## Sn2CsF5 (I4/mmm, #139)
HSE06 results
calculated bandgap energy: 4.02 eV

## TaSrNO2 (P4mm, #99)
M06-HF results
calculated bandgap energy: 8.61 eV
experimental value: TaSrNO2 (tetragonal perovskite, I4/mcm): band gap 2.1 eV (powder, diffuse reflectance)

## t-zirconium dioxide, +1.5% [100]/[001] shear strain
HSE06 results
calculated bandgap energy: 5.72 eV
experimental value: unstrained ZrO2 (tetragonal, P42/nmc): band gap 5.8 eV

## Sr2NiCuP2 (P-6m2)
HSE06 results
calculated bandgap energy: 0.00 eV